{"compound": "Sc2SbTe", "space_group": "P4/mmm", "method": "PET-OMAD-S (machine-learned potential)", "bulk modulus B0 [GPa]": 70}
{"compound": "HfZr2Co3Zn3In3", "space_group": "Imm2", "method": "HSE06", "calculated minimum direct band gap [eV]": 0.364}
{"compound": "MgCrCl6", "space_group": "R-3", "method": "HSE06", "formation energy [eV per atom]": -1.23}
{"compound": "Cs2MoOBr5", "space_group": "I4mm", "system": "-3% biaxial strain in the (001) plane", "method": "AM05", "calculated VBM–CBM gap [eV]": 0.25}
{"compound": "Sr2CuGa", "space_group": "R3m", "method": "LDA", "remark": "doubtful", "average vF [10⁵ m/s]": 2.591}
{"compound": "Ti3Sn", "space_group": "Pm-3m", "method": "LDA", "density of states within about 0.4 eV of the Fermi energy [states/eV per atom]": 1.455}
{"compound": "BaZnAsI", "space_group": "R-3m", "method": "PET-OMat-S+D3(BJ) (machine-learned potential)", "stiffness matrix element C44 [GPa]": 9.34, "ν_VRH": 0.275}
{"compound": "PdAl4Si", "space_group": "R-3m", "method": "OFR2", "formation energy [eV per atom]": -0.30}
{"compound": "chalcopyrite AgAlSe2", "space_group": "I-42d", "system": "+1% uniaxial strain along [001]", "method": "PBEsol", "minimum optical phonon frequency ω_min at the Γ point (imaginary modes negative) [cm⁻¹]": 26.07}
{"compound": "YCuS2", "space_group": "P-42_1m", "method": "PBEsol", "volume per atom [Å³ per atom]": 19.8, "experimental value": "YCuS2 (Pnma): volume = 21.06 Å³/atom (diffraction)"}
{"compound": "Sr4ZnCuO6", "space_group": "C2/m", "method": "AM05", "remark": "doubtful: it includes the strain energy of another functional's geometry", "formation energy [eV per atom]": -2.23}
{"compound": "CdZn4Te5", "space_group": "R3m", "method": "r²SCAN+D4", "orientationally averaged electronic relative permittivity εr,∞": 7.740, "polarization-averaged long-wavelength refractive index": 2.782}